Pb5SnSe5S (space group #6) was studied in GGA-PBEsol, where its cell volume per atom equals 27.5 Å³/atom.
Within r²SCAN, La2Y2Ge2O (space group #139) is found to have a cell volume per atom of 24.4 Å³/atom.
VCr2Pd (space group Ama2) was studied in r²SCAN (remark: doubtful: the cells may be in different spin or electronic states, so their differences needn't come from the stated change), where its cell volume per atom equals 13.5 Å³/atom.
IrNiO4 (space group I41md) was studied in SevenNet-l3i5 (machine-learned potential), where its cell volume per atom equals 10.8 Å³/atom.
SrAuBi (space group #187) was studied in PET-OMat-S (machine-learned potential), where its cell volume per atom equals 31.3 Å³/atom. Measurements on SrAuBi (P63/mmc) find a volume of 28.80 Å³/atom (diffraction).
Ba2FeNbO6 (space group #225) was studied in SCAN0 (remark: not the ground state), where its cell volume per atom equals 13.0 Å³/atom.
Within PET-OMat-S (machine-learned potential), Y6Rh5Pd (space group #65) is found to have a cell volume per atom of 20.5 Å³/atom.
Au2CuSn4 (space group C2/m) was studied in r²SCAN, where its cell volume per atom equals 22.5 Å³/atom.